Simulation summary

| formula | space group | case | measured | theory | remark | result |
|---|---|---|---|---|---|---|
| AgZn2AlSe4 | I-42m | (100) surface, 11.5 Å film | - | HSE06 hybrid DFT | - | surface energy 0.58 J/m2 |
| In2AlAsSb2 | I-4m2 | (100) surface, 4.4 Å film | - | HSE06 hybrid DFT | - | computed smallest direct gap 1.561 eV |
| RbBi2 | Fd-3m | neutral Ar_i, cell size N_atoms = 24 | - | optB88-vdW | doubtful: the k-mesh, or the interpolation on it, may be too coarse | density of states within about 0.4 eV of the Fermi level 0.317 states/eV per atom |
| K2BaTa3O9 | P-3m1 | neutral Ba_i, cell size N_atoms = 30 | - | r2SCAN meta-GGA | - | density of states within about 0.4 eV of the Fermi level 0.191 states/eV per atom |
| hexagonal U3O8 | - | Hf_U, doped with 16.7% hafnium | - | DFT (PBEsol) | - | net spin moment of the cell 2 μB; largest spin moment on one atom 0.395 μB |
| RhPt2Ga2 | P-3m1 | - | - | PET-OMat-S (machine-learned potential) | - | shear modulus (Hill average) 53.97 GPa; Young's modulus (Hill average) 145.9 GPa; elastic constant C11 242.5 GPa; elastic constant C12 124.8 GPa; elastic constant C13 124.6 GPa; elastic constant C33 239.1 GPa |
| ilmenite CdSnO3 | R-3 | Sc substituting for Sn, 1 in 8 | - | r2SCAN meta-GGA | - | lattice constant a 5.481 Å; lattice constant c 14.96 Å; mean distance from the doped site to its 6 nearest neighbours 2.125 Å; change in volume per atom -0.221 % |
| ordered In0.2Ga0.8As0.4Sb0.6 | Cm | neutral Ga_As, cell size N_atoms = 30 | - | r2SCAN meta-GGA | - | computed gap between filled and empty levels 0.000 eV |
| MnB4 | Pnnm | - | MnB4 (monoclinic, P21/c): Debye temperature 1095 K (calorimetric, thermal-relaxation calorimetry) | DFT (PBEsol) | - | longitudinal speed of sound in a polycrystal 11.64 km/s; transverse speed of sound in a polycrystal 7.398 km/s; elastic Debye temperature 1260 K |
| Cu2Ag2TiTe4 | C2 | - | - | HSE06 hybrid DFT | - | density 6.212 g/cm³; mean distance to the nearest neighbour 2.620 Å; lattice constant a 8.662 Å; lattice constant b 12.37 Å; lattice constant c 6.105 Å; β of the conventional cell 132.6 ° |
| Ta8V | I4/mmm | Sc_Ta (14-fold site), substituted fraction x = 1/24 | - | r2SCAN meta-GGA | doubtful | substitution energy 0.74 eV |
| CuPS(010) surface | Pnma | 3.5 Å thin film | - | DFT (PBEsol) | - | surface energy 0.46 J/m2 |